Computed values

G0W0 from HSE06 run on Ag2 Ge1 S3 (Cmc2_1), on the r2SCAN structure finished: calculated smallest valence-to-conduction band separation at the same k-point = 2.28 eV; vs experiment: smallest direct gap 2.13 eV (powder, UV-vis diffuse reflectance)